Computed values

| formula | space group | case | method | remark | result | expt. |
|---|---|---|---|---|---|---|
| alpha-osmium tetraphosphide | P2_1/c | - | PET-OMAD-S (machine-learned potential) | - | volume 15 A^3/atom | - |
| PbTe (lead(II) telluride) | P6_3/mmc | +1.2% biaxial strain in the (11-20) plane | rev-vdW-DF2 | without LO-TO splitting | highest Γ-point phonon frequency 101 cm-1 | unstrained PbTe (rocksalt, Fm-3m): highest zone-centre phonon 25.81 cm⁻¹ (single crystal, 100 K, inelastic neutron scattering) |
| WMnFeAl | F-43m | -1% biaxial strain in the (001) plane | DFT-PBEsol | without LO-TO splitting | highest Γ-point phonon frequency 370 cm-1 | - |
| Pt3Rh | Pm-3m | at 2 GPa | DFT-PBEsol | without LO-TO splitting | highest Γ-point phonon frequency 215 cm-1 | - |
| Cd3Pd3Zn2 | Immm | - | DFT-r2SCAN | - | volume 16 A^3/atom | - |
| SnTiSe2Te2 | P3m1 | - | HSE06+D3(BJ) | - | mean density of states in a window of roughly ±0.2 eV centred on EF 0.178 states/eV per atom; Voigt–Reuss–Hill shear modulus 20.52 GPa; aggregate Young's modulus Y (VRH) 52.65 GPa; elastic tensor component C11 93.97 GPa; elastic tensor component C12 28.02 GPa; elastic tensor component C13 21.17 GPa | - |
| ordered In0.25Al0.75Sb | P3m1 | +1% biaxial strain in the (11-20) plane | DFT-r2SCAN | - | volume 31 A^3/atom | - |
| CdInAsS | R3m | - | DFT-PBEsol | - | E_form -0.4 eV/atom | - |
| Rh3PdPt2O6 | C2/m | - | DFT-PBEsol | - | speed of sound (longitudinal, polycrystalline) 5.342 km/s; vt (polycrystal) 2.414 km/s; Debye temperature from elastic constants 356.9 K | - |
| Ca2FeO3 | Immm | - | rev-vdW-DF2+U | not the ground state | mh* (harmonic average over directions) 2.962 m_0; maximum local spin moment 3.718 Bohr magnetons | - |
| K3SbTe3 | R3m | - | MACE-MPA-0 (machine-learned potential) | - | elastic tensor component C44 3.25 GPa; Hill-averaged Poisson ratio 0.335; speed of sound (longitudinal, polycrystalline) 2.102 km/s; vt (polycrystal) 1.048 km/s; Debye temperature from elastic constants 101.2 K | - |
| Ag5AuCu2 | I4/mmm | - | rMS-RPBEl | doubtful: it includes the strain energy of another functional's geometry | E_form 0.0 eV/atom | - |
| LaIrAu | P-6m2 | - | DFT-PBEsol | without LO-TO splitting | highest Γ-point phonon frequency 164 cm-1 | - |
| Ga5P2As2Sb | I-4m2 | - | rSCAN | - | calculated band gap 0.9 eV | - |
| Cd4SnTe5 | R3m | - | AM05 | - | E_form -0.3 eV/atom | - |
| fct CoPt | - | - | DFT (LDA) | - | volume 13 A^3/atom | volume 13.34 Å³/atom (diffraction) |